Simulation summary

LiIrF6 in R-3
functional: DFT (r2SCAN)
remark: doubtful
a: 4.985 angstrom
observed: a = 5.061, c = 13.626 Å (299 K, synchrotron powder XRD)

BaAuCu in P-6m2, Li_Au, 1 out of 8
functional: DFT (r2SCAN)
a: 4.561 angstrom
c-axis length: 4.450 angstrom
mean distance between the dopant and its 3 nearest neighbours: 2.659 angstrom
ΔV/V (per-atom volumes): 0.708 %

ScHfIrRh in F-43m
functional: DFT (r2SCAN)
a: 6.475 angstrom

Mg3Cd3Se4Te2 in P3m1, Sb_Te (next to 4 Cd), 1 out of 8
functional: DFT (r2SCAN)
a: 4.366 angstrom
c-axis length: 21.59 angstrom
mean distance between the dopant and its 4 nearest neighbours: 2.757 angstrom
ΔV/V (per-atom volumes): -0.220 %

Cs3Rb2I5, (100) film, about 8 Å thick ({211} on the underlying cubic axes)
functional: DFT-PBEsol
a: 5.304 angstrom
lattice constant b: 13.01 angstrom
average nearest-neighbor distance ⟨dNN⟩: 3.528 angstrom
thickness between the outermost atoms: 5.944 angstrom

BaSc2Se4O12 in P-1, Bi_Se (site 2 of 2), 1 out of 8
functional: hybrid DFT (HSE06)
a: 5.401 angstrom
lattice constant b: 7.212 angstrom
c-axis length: 8.025 angstrom
mean distance between the dopant and its 3 nearest neighbours: 2.017 angstrom
ΔV/V (per-atom volumes): 1.222 %

Ti2Sn3Se10 in C2/m
functional: rVV10
a: 23.47 angstrom
lattice constant b: 3.783 angstrom
c-axis length: 9.062 angstrom
theoretical density: 5.406 g/cc
average nearest-neighbor distance ⟨dNN⟩: 2.661 angstrom
conventional unit cell angle β: 108.5 °

alpha-CdP2
functional: hybrid DFT (HSE06)
a: 9.941 angstrom
lattice constant b: 5.438 angstrom
c-axis length: 5.200 angstrom
theoretical density: 4.120 g/cc
average nearest-neighbor distance ⟨dNN⟩: 2.297 angstrom
mean P–neighbor distance (2 nearest neighbors): 2.182 angstrom
observed: a = 9.9, b = 5.408, c = 5.171 Å (diffraction, on the paper's own axes), density 4.19 g/cm³ (α, single crystal, directly measured density)